beta-cristobalite SiO2 [I-42d], Na at the Si position (Na_Si), 1 in 16 / r2SCAN / calculated largest spacing between adjacent energy levels near the Fermi level: 5.007 eV / calculated HOMO-LUMO energy gap ΔE_HL: 0.000 eV; vs lab value: undoped SiO2 (phase not stated): band gap 9.0 eV (300 K)
Ba3V2O8 [R-3m] / MS-PBEl / calculated largest spacing between adjacent energy levels near the Fermi level: 4.146 eV / calculated HOMO-LUMO energy gap ΔE_HL: 4.146 eV; vs lab value: optical gap 4.0 eV (rhombohedral, fundamental absorption boundary, optical absorption)
Ga2Al4As5Sb [R3], Be at the Al position (Be_Al) (next to 4 As), 1 in 16 / HSE06 / calculated largest spacing between adjacent energy levels near the Fermi level: 1.451 eV / calculated HOMO-LUMO energy gap ΔE_HL: 0.000 eV
Ba2CdTeO6 [R-3], neutral vacant O site (Va_O), 30-atom cell / HSE06 / calculated largest spacing between adjacent energy levels near the Fermi level: 1.594 eV / calculated HOMO-LUMO energy gap ΔE_HL: 1.594 eV; vs lab value: undoped Ba2CdTeO6 (I4/m): band gap 3.3 eV (powder, diffuse reflectance)
double perovskite Ca2CoTeO6 / HSE06 / calculated largest spacing between adjacent energy levels near the Fermi level: 3.587 eV / calculated HOMO-LUMO energy gap ΔE_HL: 3.587 eV / largest on-site spin moment: 2.707 μ_B; vs lab value: ordered moment 2.37 μB (for Co, at 2.2 K, by neutron diffraction, on a powder)
CdC4N2H4Cl2 [C2/m] / DD-r²SCANH / calculated largest spacing between adjacent energy levels near the Fermi level: 5.572 eV / calculated HOMO-LUMO energy gap ΔE_HL: 5.572 eV
orthorhombic MgSiN2, Au at the Si position (Au_Si), 25% Au / DD-r²SCANH (remark: doubtful: the cells may differ in a second way, such as a distortion that only some of them made, so their differences needn't come from the stated change) / calculated largest spacing between adjacent energy levels near the Fermi level: 2.557 eV / calculated HOMO-LUMO energy gap ΔE_HL: 0.000 eV / cell spin magnetic moment: 0.111 μ_B / largest on-site spin moment: 0.038 μ_B; vs lab value: undoped MgSiN2 (wurtzite-type superstructure, orthorhombic, Pna21): band gap 5.6 eV (powder, X-ray absorption and emission spectroscopy)
ScInAl6N8 [P3m1], neutral O interstitial (O_i), 48-atom cell / SCAN / calculated largest spacing between adjacent energy levels near the Fermi level: 1.872 eV / calculated HOMO-LUMO energy gap ΔE_HL: 1.872 eV